Calculated properties

When Cu6TaVSe8 (copper tantalum vanadium selenide) (space group #115) (biaxial ε∥ = -2%, (001) plane) is calculated with DFT (PBEsol), the directionally averaged hole effective mass (harmonic mean) is 0.555 m_0, the E_strained − E_unstrained is 5.560 meV/atom and the average in-plane normal stress (+ tensile, − compressive) is -2.020 GPa.
When KScZr2O6 (potassium scandium zirconium oxide) (space group #121) (4.5 GPa) is calculated with DFT (PBEsol), the calculated VBM–CBM gap is 3.20 eV.
We ran DFT-LDA on MoSSe (space group #186) and found that its calculated minimum direct band gap is 1.656 eV.
When Pb2ZrSnO6 (space group R3m) is calculated with DFT-LDA (remark: doubtful: it includes the strain energy of another functional's geometry), the E_f is -2.15 eV per atom.
When ordered Ta0.5Nb0.5N (space group #187) (+5.4% shear, axes [1-100] and [0001]) is calculated with vdW-DF-cx, the calculated VBM–CBM gap is 0.00 eV.
We ran DFT (PBE) on Ga7AlAs8 (space group Cm) (-2% biaxial strain in the (100) plane) and found that its mean atomic volume is 23.2 Å³ per atom.
We ran r2SCAN meta-GGA on Li3Cr3FeO8 (space group P-1) and found that its maximum local spin moment is 4.070 μ_B.
We ran HSE06@PBE on wurtzite Si0.5Ge0.5 (space group #186) and found that its calculated minimum direct band gap is 1.075 eV.
We ran PBEsol+U on TiWO5 (titanium tungsten oxide) (space group #107) (at the lattice parameters of SnWO5) and found that its calculated VBM–CBM gap is 0.75 eV.
When Ta4CN (space group #157) is calculated with PET-MAD-S 1.6 (machine-learned potential), the K0 is 254 GPa.
When Sc2PBr (space group #123) (4 GPa) is calculated with PET-MAD-S 1.6 (machine-learned potential), the lowest Γ-point phonon frequency excluding acoustic modes (imaginary reported as negative) is 65.28 cm^-1.
We ran DFT (PBEsol) on LaIr3B2 (space group P6/mmm) (remark: doubtful) and found that its average DOS within approximately ±0.2 eV of the Fermi level is 0.386 states/eV per atom.
When In4AlGaSe3S3 (space group #8) (biaxial ε∥ = +2%, (001) plane) is calculated with DFT-LDA (remark: doubtful), the conduction-band effective mass is 0.23 m_0.
We ran LAK on PdSeS (space group Pca21) (remark: doubtful: it includes the strain energy of another functional's geometry) and found that its E_f is -0.33 eV per atom.
We ran PW91 on intermetallic PtNi (space group #166) and found that its magnetic moment is 0.48 Bohr magnetons per atom. In experiments on Ni0.5Pt0.5 (alloy, Fm-3m), the saturation moment per atom is 0.22 μB (average moment per atom).
When CoNi3Si8 (space group Cmmm) is calculated with DFT-LDA, the average DOS within approximately ±0.4 eV of the Fermi level is 0.197 states/eV per atom.